crystal  symmetry  system  experiment  functional  remark  result
MgGa2SiP4  I-42m  -  -  r2SCAN+D3(BJ)-ATM  -  formation energy per atom -0.51 eV per atom
Bi4O4TeSe  Cmmm, orthorhombic  -  -  PBEsol  doubtful: the gap is so narrow that the bands may be crossed or inverted  calculated bandgap energy 0.08 eV
CsRbKNaS2  Pmm2, orthorhombic  -  -  TASK  -  calculated bandgap energy 4.83 eV
cubic Mg2Si  -  -  band gap 0.71 eV (polycrystal)  HSE06  -  calculated bandgap energy 0.56 eV
NaLi2BrI2  I4/mmm, tetragonal  at 3 GPa  -  r2SCAN  -  calculated bandgap energy 5.21 eV
TaNb2Sb3  Imm2  at 3 GPa  -  r2SCAN  -  d_max from Sb to its first coordination shell 2.793 Å; change in cell volume -2.090 %
Fe3GaAl2 intermetallic  P4/mmm, tetragonal  -3.6% biaxial strain in the (001) plane, other dimensions held  -  v2-sregTM  -  net magnetic moment μ 0.31 μB/atom
Ca2BiSbO6  C2/m, monoclinic  -  -  PBEsol  without LO-TO splitting  maximum zone-center phonon frequency (no LO-TO splitting) 657 cm^-1